Simulation summary

Crystal, Symmetry, Theory, Cell volume per atom [Å³/atom], measured
MoTe2, P21/m, PBE+D3(BJ), 24.2, MoTe2 (P63/mmc): volume = 24.96 Å³/atom (diffraction)
InGaP2, No. 166, GGA-PBEsol, 18.4, -